DFT results

Within RPBE, cubic GaMo4S8 is found to have a ΔHf of -0.7 eV per atom.

In the lab, BaO (Fm-3m) shows a formation enthalpy of -133 kcal/mol (rock salt). Within DFT-r2SCAN, rock-salt BaO is found to have a ΔHf of -2.8 eV per atom.

Within DFT (LDA), HgCdSBr (space group #65) is found to have a ΔHf of -0.2 eV per atom.

In the lab, LiNO3 (R-3c) shows a formation enthalpy of -115.47 kcal/mol, or -1.0015 eV/atom (298 K). Within RPA, LiNO3 (space group #167) (single point on the r2SCAN geometry) is found to have a ΔHf of -1.0 eV per atom.

Within DFT-PBE, KYbSiS4 (space group #4) is found to have a ΔHf of -1.3 eV per atom.

As measured, Ni3P (I-4) has a formation enthalpy of -52.4 kcal/mol (298 K). tetragonal Ni3P was studied in rVV10, where its ΔHf equals -0.4 eV per atom.

In experiments on CuSO4·5H2O (P-1), the formation enthalpy is -2279.6 kJ/mol for CuSO4(H2O)5 (chalcanthite, 298.15 K). CuSO4·5H2O (space group #2) was studied in RPBE (remark: it relaxed far from the starting structure), where its ΔHf equals -0.9 eV per atom.

In the lab, EuSe (Fm-3m) shows a formation enthalpy of -450.4 kJ/mol (298.15 K, derived from mean atomisation enthalpy, Knudsen effusion mass spectrometry). rock-salt EuSe (space group #225) was studied in DFT-PBEsol, where its ΔHf equals -2.1 eV per atom.

NbSe3 (space group #11) was studied in PBE+D3, where its ΔHf equals -0.7 eV per atom.

Experiment gives CaWO4 (I41/a) a formation enthalpy of -392.5 kcal/mol, or -2.837 eV/atom (298 K). CaWO4 (space group #88) was studied in DFT (LDA), where its ΔHf equals -3.0 eV per atom.

In experiments on NbFe2 (P63/mmc), the formation enthalpy is -61.505 kJ/mol, or -0.21249 eV/atom (298 K). C14 Laves phase NbFe2 (space group P63/mmc) was studied in rVV10, where its ΔHf equals -0.2 eV per atom.

pyrochlore Yb2Ti2O7 was studied in DFT-PBE, where its ΔHf equals -3.0 eV per atom.

LaCu2 (space group P6/mmm) was studied in SCAN, where its ΔHf equals -0.2 eV per atom.

Within HSE06+D3, LuCoC2 (space group #38) is found to have a ΔHf of -0.3 eV per atom.

In the lab, SrZrO3 (Pnma) shows a formation enthalpy of -1768 kJ/mol (orthorhombic perovskite, powder, 298.15 K, emf third-law analysis combined with binary oxide data). orthorhombic perovskite SrZrO3 (space group #62) was studied in LAK, where its ΔHf equals -3.6 eV per atom.

BaTm2ZnO5 (space group #62) was studied in r²SCANh, where its ΔHf equals -3.2 eV per atom.

rock-salt YbTe was studied in vdW-DF2, where its ΔHf equals -1.5 eV per atom.

In the lab, TiFe (Pm-3m) shows a formation enthalpy of -45 kJ/mol (298 K, solution calorimetry in liquid Al). Within DFT-HSE06, B2 TiFe is found to have a ΔHf of -0.1 eV per atom.

Within BEEF-vdW, with its ensemble's spread, Heusler Ru2MnGa is found to have a ΔHf of -0.3 eV per atom.

In the lab, GdAlO3 (Pnma) shows a formation enthalpy of -1785 kJ/mol (perovskite, 298 K). Within PBE+D3, GdAlO3 perovskite is found to have a ΔHf of -3.4 eV per atom.

Experimentally, RuO2 (P42/mnm) has a formation enthalpy of -72 kcal/mol (298 K). Within RPBE, RuO2 (space group P42/mnm) is found to have a ΔHf of -0.8 eV per atom.

Be2(BO3)(OH) (space group Pbca) was studied in RPBE, where its ΔHf equals -2.2 eV per atom.

Within B3LYP, LaCuOS (space group #129) is found to have a ΔHf of -2.3 eV per atom.

When PdS (P42/m) is measured, the formation enthalpy is -75 kJ/mol. vysotskite (PdS) (space group #84) was studied in PET-MAD (a learned potential that was trained on r²SCAN), at its own relaxed structure and not DFT's, where its ΔHf equals -0.5 eV per atom.

TlHgCl3 (space group Pnma) was studied in DFT-PBEsol, where its ΔHf equals -0.8 eV per atom.

Within PET-OMat (a learned potential that was trained on PBE), at its own relaxed structure and not DFT's, L12 TaRh3 (space group Pm-3m) is found to have a ΔHf of -0.6 eV per atom.

In experiments on CsI (Pm-3m), the formation enthalpy is -346.6 kJ/mol, or -1.796 eV/atom (298.15 K, evaluated thermochemical data). CsCl-type CsI (space group #221) was studied in r²SCAN+D4, where its ΔHf equals -1.8 eV per atom.

Measurements on Hg2SO4 (P2/c) find a formation enthalpy of -740 kJ/mol (298.15 K, CODATA evaluation of measurements). Hg2SO4 (space group #13) was studied in r²SCAN+D4, where its ΔHf equals -1.1 eV per atom.

Tl2CeP2S7 (space group #14) was studied in DFT-PBE, where its ΔHf equals -0.8 eV per atom.

In experiments on TmAs (Fm-3m), the formation enthalpy is -72.8 kcal/mol (NaCl structure). rock-salt TmAs was studied in DFT-HSE06, where its ΔHf equals -1.7 eV per atom.

Within revPBE+D3, ZrB12 (space group Fm-3m) is found to have a ΔHf of -0.3 eV per atom.

Within SCAN, Ba2BiInSe5 (space group #36) is found to have a ΔHf of -1.4 eV per atom.